Calculated properties

At the r2SCAN+rVV10 level, Br4Cd2I4PbSn (No. 2) (+2.25% isotropic strain within the (100) plane) shows an average electron effective mass of 0.38 mₑ.

According to MACE-MPA-0 (machine-learned potential), CrAl (Pm-3m) has a Hill shear modulus of 66.19 GPa, an aggregate Young's modulus Y (VRH) of 167.2 GPa and a Poisson's ratio (Voigt–Reuss–Hill average) of 0.263.

According to MACE-MPA-0 (machine-learned potential), La4PSnTe2 (No. 10) (remark: without LO-TO splitting) has a highest phonon wavenumber at q = 0 (without LO–TO splitting) of 197 cm⁻¹.

According to PBEsol, FeGa3 (P42/mnm) (+1.5% uniaxial strain along [100], other dimensions held) has an average electron effective mass of 0.93 mₑ.

According to PBEsol, Ni7Ti (No. 187) has a spin polarisation in the vicinity of the Fermi level of -44.93 %, a Hill shear modulus of 82.73 GPa, an aggregate Young's modulus Y (VRH) of 220.7 GPa, an elastic constant C11 of 340.7 GPa, an elastic constant C12 of 174.3 GPa and an elastic constant C13 of 143.0 GPa.

According to SevenNet-0 (machine-learned potential), Fe4MgTi (No. 216) has a volume per atom of 12.9 Å³ per atom.

According to MEAM (force field), Fe3MnNi12 (No. 123) (uniaxially strained by +1% along [110]) has an E_strained − E_unstrained of 0.803 meV atom⁻¹ and a σ_uniaxial (tensile > 0) of 2.254 GPa.

According to MACE-MPA-0 (machine-learned potential), cadmium hafnate (No. 161) (R3 ordered phase, 100% dissimilar pairs) has a volume per atom of 13.0 Å³ per atom.

According to TM, CrNi3Pt4 (No. 139) has a density of electronic states g(E) within roughly 0.2 eV on either side of the Fermi level of 1.135 states/eV per atom, a spin polarisation in the vicinity of the Fermi level of -14.44 % and a highest spin magnetic moment among all atomic sites of 2.315 μB.

At the rVV10 level, C6H22Br4N2Sn (P-1) (at 3 GPa) shows a volume per atom of 10.0 Å³ per atom.

According to GW (G0W0@PBEsol), B2 cobalt monosilicide (-3% isotropic strain within the (001) plane) has a density of electronic states g(E) within roughly 0.2 eV on either side of the Fermi level of 0.576 states/eV per atom and a spin polarisation in the vicinity of the Fermi level of -16.82 %.

According to HSE06+D3, krypton (No. 225) (+1% isotropic strain within the (111) plane) has a computed VBM–CBM gap of 8.63 eV. In experiments on unstrained Kr (solid, Fm-3m), the band gap is 11.7 eV (from Wannier series limit, n=2 and 3 lines, optical exciton series).

At the r2SCAN level, orthorhombic nickel monosilicide (No. 62) shows a volume per atom of 11.9 Å³ per atom. In experiments on NiSi (Pnma), the volume is 12.09 Å³/atom (diffraction).

According to PBEsol, Co3Mn (No. 194) (+1% isotropic strain within the (0001) plane) has a strain component in the direction normal to (0001) of -0.577 %.

At the HSE06+D3(BJ) level, P2O3 (P21/m) shows a computed VBM–CBM gap of 4.85 eV.

According to PBEsol, ordered Ba0.25Ca0.75S (No. 65) has a volume per atom of 24.9 Å³ per atom.